First-principles data

## MgInAlSiS6 [P31]
hybrid DFT (HSE06) results
theoretical VBM–CBM gap: 3.42 eV

## Zn2MnAs2 [Ima2]
r2SCAN+DMFT at 600 K with a fixed double counting, paramagnetic results
largest equal-time local moment along one axis in DMFT: 4.07 μB
maximum persistent local magnetic moment along one axis in the paramagnetic state (DMFT): 3.99 μB

## Rh2FeCuO5 [P6_3/mmc]
r2SCAN+U results
B0: 201 GPa

## ScNi2BiO6 [R3]
r2SCAN+U results
average volume per atom: 11.4 Å³/atom

## Cu4Mo4S7 [Pc], no spin
r2SCAN+rVV10 results
mass density: 5.91 g/cc
cohesive energy: 4.72 eV atom⁻¹
total DOS at the Fermi energy: 0.212 per eV per atom

## chalcopyrite BeSiN2 [I-42d]
DFT (r2SCAN) results
average volume per atom: 8.3 Å³/atom
expt.: BeSiN2 (Pna21): volume = 8.36 Å³/atom (diffraction)

## V2TiO4 [P6_3mc]
r2SCAN+U results
B0: 151 GPa

## Zn2S3 [P-6m2]
r2SCAN+rVV10 results
magnetic moment per atom: 0.00 μB per atom

## wurtzite magnesium telluride
DD-RSH-CAM with spin-orbit coupling results
offset of the lowest direct gap above the band gap calculated with DD-RSH-CAM: 0.00 eV

## CuSrC [P-1]
DFT (r2SCAN) results
average volume per atom: 17.6 Å³/atom

## Li2CoP4O12 [Pbcn]
hybrid DFT (HSE06) results
remark: the magnetic order is undecided
maximum on-site magnetic moment: 2.65 μB
μ0M: 0.00 T
E(lowest non-FM order) − E(FM): -1 meV per magnetic atom

## Ga2Ni3As (001) [Pnma], nonmagnetic calculation
DFT (PBEsol) results
surface energy γ: 1.46 J/m2

## Mg3Ca6SiSb2N2 [P-3m1]
hybrid DFT (HSE06) results
theoretical VBM–CBM gap: 0.76 eV

## iron ditelluride [Pa-3], double counting: fixed, bands: r2scan, kelvin: 600
r2SCAN+DMFT at 600 K with a fixed double counting, paramagnetic results
maximum persistent local magnetic moment along one axis in the paramagnetic state (DMFT): 0.00 μB
largest equal-time local moment along one axis in DMFT: 1.31 μB

## ordered Na0.5Li1.5HgO2 [C222]
DFT (r2SCAN) results
E_form: -1.37 eV atom⁻¹

## HgMn3Te4 [P-4m2]
r2SCAN+rVV10 results
B0: 42 GPa

## NiZrP [I4_1md]
r2SCAN+rVV10 results
E_form: -1.26 eV atom⁻¹

## BiPt2KFr3Sb3 [Pm]
r2SCAN+rVV10 results
B0: 17 GPa

## Ti6CN [P-31c]
DFT (r2SCAN) results
mass density: 4.61 g/cc
signed distance to the hull of all other phases (positive above): 58 meV atom⁻¹
cohesive energy: 5.84 eV atom⁻¹
total DOS at the Fermi energy: 0.75 per eV per atom

## aluminum orthophosphate [Cm]
DFT (r2SCAN) results
ε∞ (r2SCAN): 2.48
expt.: AlPO4 (P3221): electronic permittivity = 2.32 (in the basal plane, optical value quoted from Weber's handbook)

## silver orthovanadate [P2_12_12_1]
DFT (r2SCAN) results
modulus of elasticity in shear: 10 GPa
Young's modulus: 27 GPa

## AgCaSe2 [P1]
DFT (r2SCAN) results
average volume per atom: 24.2 Å³/atom

## Cu2NiWO5 [P-1]
r2SCAN+U results
E_form: -1.31 eV atom⁻¹

## gallium(II) selenide (101) [I-4]
r2SCAN+rVV10 results
surface energy γ: 0.47 J/m2